DFT results

Ag4Zn8Ga (space group Pmm2), Cd substituting for Ag (site 3 of 4), 6.25% Cd; r²SCAN; density of states within about 0.4 eV of the Fermi level: 0.244 states/eV per atom
Nb4Ru5Ir (space group P-1), (1 0 0)-oriented surface, 8.9 Å thick film; WC (remark: doubtful: it includes the strain energy of another functional's geometry); surface energy: 2.59 J/m2
ZrTiNbN3 (space group I4mm), (1 1 0)-oriented surface, 4.4 Å thick film; r²SCAN; density of states within about 0.2 eV of the Fermi level: 0.533 states/eV per atom
Pt2CuAl (space group P4/mmm), Ta at the Al position, 1 in every 8 substituted; optPBE-vdW; density of states within about 0.4 eV of the Fermi level: 0.254 states/eV per atom
Ca2ScBiO6 (space group P2_1/c); SevenNet-l3i5+D3(BJ) (machine-learned potential); bulk modulus: 139 GPa
AuSi7C8 (space group Cm), near configuration; AM05 (remark: doubtful: it includes the strain energy of another functional's geometry); interaction energy of the pair (negative for attraction): -1.588 eV
Al2Se3 (aluminium selenide) (space group I4_1md); PET-MAD-S 1.6 (machine-learned potential); volume: 27.9 Å³/atom; vs observed: Al2Se3 (Cc): volume = 24.63 Å³/atom (diffraction)
GeAs2, neutral Ge-on-As antisite (site 4 of 4) in a sheet, 48-atom cell; r²SCAN+D3(BJ)-ATM; net spin moment of the cell: 1 μB; largest spin moment on one atom: 0.262 μB
CaMg14Zr (space group P4/mmm), neutral Zr-on-Mg antisite (site 4 of 5), 32-atom supercell, elemental reference states; GGA-PBEsol; defect formation energy: 0.25 eV
Cs3Bi3S3Te2Se (space group Cm); MACE-MPA-0 (machine-learned potential); bulk modulus: 29 GPa
SrPdSb (space group I4_1md), (1 0 0)-oriented surface, 11.2 Å thick film; SevenNet-l3i5 (machine-learned potential); surface energy: 0.58 J/m2
MgGa2SnN4 (space group Pm), neutral vacancy on the Mg sublattice, 32-atom supercell; GGA-PBEsol; net spin moment of the cell: 2 μB; largest spin moment on one atom: 0.488 μB
Ni3Al2 (space group Fdd2); BEEF-vdW; density of states within about 0.4 eV of the Fermi level: 0.609 states/eV per atom
Fe6CoNi3 (space group P4mm); GGA-PBEsol; energy of formation: 0.01 eV/atom
In3GaSe4 (space group Pm-3m); HSE06; energy of formation: -0.43 eV/atom
HfCoAl (space group P-62m), (10-10)-oriented surface, 17.7 Å thick film; HSE06 (remark: doubtful: it includes the strain energy of another functional's geometry); surface energy: 2.34 J/m2
CdZn7Se2Te6 (space group Pmm2), neutral vacancy on the Zn sublattice (site 4 of 5), 32-atom supercell, elemental reference states; HSE06 (remark: doubtful: it includes the strain energy of another functional's geometry); defect formation energy: 3.45 eV
Ta5Pt (space group C2/m), (1 1 0)-oriented surface, 6.3 Å thick film; r²SCAN; density of states within about 0.2 eV of the Fermi level: 0.809 states/eV per atom
La6AlSb2, (10-10)-oriented film, thickness t ≈ 7 Å (ordered-cell indices); r²SCAN; work function: 2.64 eV
Sr2Ir2GaSi (space group P4mm), neutral Ar interstitial, 24-atom cell, from the pure elements; r²SCAN; defect formation energy: 2.59 eV
Sn2TeSe (space group P4/mmm); r²SCAN; volume: 29.8 Å³/atom
Mg4Pd5Au (space group P4/mmm); HSE06 (remark: doubtful: it includes the strain energy of another functional's geometry); energy of formation: -0.76 eV/atom
Ta4IrCo (space group P4/mcc), neutral Co-on-Ir antisite, 24-atom supercell; HISS; density of states within about 0.4 eV of the Fermi level: 0.627 states/eV per atom
V2ZnN (space group R-3m), (11-20)-oriented surface, 5.7 Å thick film; optB88-vdW; work function: 3.53 eV
Pb3STeSe (space group C2/m); GGA-PBEsol (remark: doubtful); hole mass (harmonic mean over directions): 0.105 m_e
Ta2Al3 (space group Fdd2), (1 0 0)-oriented surface, 6.8 Å thick film; LDA (remark: doubtful: it includes the strain energy of another functional's geometry); surface energy: 1.89 J/m2
ScHfAu4 (space group P4/mmm); HSE06; density of states within about 0.2 eV of the Fermi level: 0.174 states/eV per atom
YInGeS4 (space group P2_1), neutral Y-on-In antisite, 28-atom supercell, elemental reference states; GGA-PBEsol; defect formation energy: -2.39 eV
SrIn6Ga2 (space group P4/mmm), Pb at the Ga position, 1 in every 8 substituted; PET-MAD-S 1.6 (machine-learned potential); substitution energy: 0.41 eV
TiTaMo3 (space group Fmm2), (1 1 0)-oriented surface, 10.4 Å thick film; HSE06 (remark: doubtful: it includes the strain energy of another functional's geometry); surface energy: 3.02 J/m2
InBiO4 (space group Cmmm), (0 1 0)-oriented surface, 10.6 Å thick film; HISS; ionization energy: 9.14 eV
Ga8Te3Se5 (space group Cm), atomically thin sheet, 1 monolayer; r²SCAN+rVV10; cleavage energy: 0.25 J/m2